formula & symmetry & case & theory & remark & result & measured \\
\hline
ordered K0.5Na0.5TaO3 & Fm-3m & biaxial ε_∥ = -4.5%, (001) plane & HSE06 & - & ρ_calc 7.463 g/cm3; average distance from each atom to its closest neighbor 2.075 Å; shortest Ta–neighbor distance in the first coordination shell 1.893 Å; distance from tantalum to the furthest atom in its first coordination sphere 2.017 Å; relative change in the (001) interplanar spacing 1.752 % & - \\
Ca2SnO4 & Pbam & +3% biaxial strain in the (001) plane & rigid-ion Morse (force field) & - & mean atomic volume 14 Å^3/atom & unstrained Ca2SnO4 (Pbam): volume = 13.02 Å³/atom (diffraction) \\
AuLi4 & I4/mmm & with the lattice vectors of AuMg4 & PET-MAD-S 1.6 (machine-learned potential) & doubtful: it relaxed to a cell whose proportions differ from the given one's by over 8% & lowest optical phonon frequency at Γ (imaginary shown as negative) 67.31 cm^-1 & - \\
ordered Ga0.5Al0.5P0.75Sb0.25 & C2 & - & r²SCAN+D3(BJ) & - & orientationally averaged effective hole mass (harmonic average) 0.258 m_0 & - \\
NaAg2TlCl6 & R3 & - & r²SCAN & - & ρ_calc 4.363 g/cm3; average distance from each atom to its closest neighbor 2.641 Å; unit-cell parameter a 6.854 Å; c lattice constant 18.41 Å; average Tl-site bond length (6 nearest neighbors) 2.624 Å & - \\
YTa2Si2C & P4/mmm & - & PBEsol & - & density of electronic states g(E) within roughly 0.2 eV on either side of the Fermi level 0.441 states/eV per atom; polycrystalline shear modulus in the Voigt-Reuss-Hill approximation 87.51 GPa; Young's modulus E in the Hill approximation 224.4 GPa; C11 385.3 GPa; C12 71.73 GPa; C13 104.3 GPa & - \\
ordered Y3GeTe0.5Se1.5 & C2 & - & r²SCAN & - & mean atomic volume 26 Å^3/atom & - \\
Sc2Se2Te & Immm & - & PBEsol & - & compression modulus 45 GPa & - \\
Rb2ZrClI3Br2 & Cm & ε = +3% along [001], all other strain components zero & HSE06 & - & calculated energy gap 3.0 eV & - \\
Sc2PbSnO6 & R3 & biaxial ε_∥ = +1%, (0001) plane & HSE06 & - & unit-cell parameter a 5.586 Å; c lattice constant 14.61 Å; ρ_calc 6.460 g/cm3; average distance from each atom to its closest neighbor 2.102 Å; shortest Sn–neighbor distance in the first coordination shell 2.075 Å; distance from tin to the furthest atom in its first coordination sphere 2.119 Å & - \\
SrCaO2 & R-3m & - & r²SCAN & without LO-TO splitting & highest optical phonon frequency at Γ 457 cm^-1 & - \\
ZrCu2Sn & Fm-3m & - & HSE06 & without LO-TO splitting & highest optical phonon frequency at Γ 181 cm^-1 & - \\